Computed values

Within r2SCAN linear response, KFeF5 (P4/mmm) is found to have a magnon bandwidth from linear-response theory of 52 meV, a Curie-Weiss temperature from linear response of -312 K and a linear-response magnon speed of 30.8 km/s.
Rb2BeP2 (#36) was studied in DFT-HSE06, where its calculated band gap equals 2.05 eV.
pyroxene LiGe2VO6 was studied in r2SCAN+U, where its maximum atomic magnetic moment μ_max equals 1.50 Bohr magnetons, its Js equals 0.00 T and its energy by which FM order is favored over the best competing order equals -9 meV per magnetic atom. In the lab, it shows an ordered moment of 1.14 μB (monoclinic pyroxene, antiferromagnetic, powder, for V, neutron scattering).
Within HSEsol, NaAgAl2S4 (#82) is found to have a cell volume per atom of 21.5 Å³/atom.